Calculations on zincblende mercuric selenide with r2SCAN0 yield an energy of formation of -0.35 eV/atom. As measured, HgSe (F-43m) has a formation enthalpy of -60 kJ/mol (α, 298.15 K, third-law evaluation, gas flow vapour pressure).

Calculations on Mg10Si3O14(OH)4 [Pnn2] with revPBE yield a bulk modulus of 127 GPa. In the lab, Mg10Si3O14(OH)4 (superhydrous B, Pnnm) shows a bulk modulus of 153.83 GPa (Hill average of single-crystal elastic constants).

Calculations on Ba2CuTeO6 [C2/m, No. 12] with optB86b-vdW yield a spin moment of Cu of 0.52 μB.

With QSGW with the vertex, we obtain for zincblende indium(III) antimonide (r2SCAN+rVV10 optimized structure) a theoretical band gap of 0.30 eV. In the lab, it shows a band gap of 0.18 eV (cubic, 300 K).

Calculations on CsSbS2 [P2_1/c, No. 14] (r2SCAN+rVV10 optimized structure) with HSE06 with spin-orbit coupling yield a theoretical least direct gap of 2.77 eV.

With r2SCAN+rVV10, we obtain for tetragonal CsPb2Br5 an energy of formation of -1.34 eV/atom.

Calculations on bytízite (Cu3SbSe3) with r2SCAN+D3 yield a volume of 20.2 Å³/atom. Experimentally, Cu3SbSe3 (Pnma) has a volume of 20.70 Å³/atom (diffraction).

With r2SCAN, we obtain for parawollastonite-type cadmium metasilicate a lattice constant a of 6.978 Å, a lattice constant b of 7.278 Å, a lattice constant c of 15.083 Å and a cell angle β of 94.84 degrees. Experiment gives CdSiO3 (P21/c) a = 6.946, b = 7.256, c = 15.07 Å (on the paper's own axes).

Calculations on KNbO3 [Pm-3m] with r2SCAN+rVV10 yield a cohesive energy of 6.07 eV per atom.

Calculations on rocksalt rubidium chloride [Fm-3m, No. 225] with HSEsol yield an isotropic shear modulus of 8.66 GPa, an isotropic Young's modulus of 22.2 GPa, an isotropic Poisson's ratio of 0.283, an elastic constant C11 of 40.2 GPa, an elastic constant C12 of 5.6 GPa and an elastic constant C13 of 5.6 GPa. Measurements on it find a shear modulus of 7.5 GPa (cubic, 293 K, polycrystal average from single-crystal data), a Young's modulus of 19.73 GPa (NaCl structure, polycrystal, 298 K, Voigt-Reuss-Hill average of single-crystal constants, from single-crystal elastic constants), a Poisson's ratio of 0.299 (rock salt, 298 K, Hill average from single-crystal stiffnesses, ultrasonic pulse), a C11 of 36.46 GPa (295 K) and a C12 of 6.15 GPa (NaCl structure, single crystal, 298 K, adiabatic, ultrasonic).

With rVV10, we obtain for TiFe [Pm-3m] a spin moment of Ti of 0.00 μB and a spin moment of Fe of 0.00 μB.

Calculations on akimotoite (magnesium metasilicate) [R-3, No. 148] with optB86b-vdW yield an isotropic shear modulus of 125 GPa, an isotropic Young's modulus of 309 GPa, an isotropic Poisson's ratio of 0.240, an elastic constant C11 of 432 GPa, an elastic constant C12 of 143 GPa and an elastic constant C13 of 76.6 GPa. In the lab, it shows a shear modulus of 132 GPa (ilmenite, 298 K, Voigt-Reuss-Hill average), a Poisson's ratio of 0.24 (akimotoite), a C11 of 472 GPa (ilmenite, single crystal), a C12 of 153 GPa (single crystal, Brillouin spectroscopy at room conditions) and a C13 of 70 GPa (ilmenite structure, 298 K). In the lab, MgSiO3 (phase not stated) shows a Young's modulus of 90 GPa (ceramic).

Calculations on β-GaS [P63/mmc] with LDA (remark: of the electrons alone, at long wavelengths) yield a refractive index of 2.60 and a birefringence of 0.286. In the lab, GaS (P63/mmc) shows a refractive index of 2.715 (at 633 nm).

With RPA, we obtain for rocksalt hafnium monocarbide [Fm-3m, No. 225] (structure relaxed at the r²SCAN level) a cohesive energy of 7.77 eV per atom. As measured, it has a cohesive energy of 8.225 eV per atom (NaCl type).

Calculations on chalcocyanite (copper(II) sulfate) with vdW-DF3-opt2 (remark: in its own antiferromagnetic order) yield a net moment of 0.00 μB/atom.

Calculations on Nb5Ge3 [I4/mcm, No. 140] with revPBE+D3 yield a net moment of 0.00 μB/atom.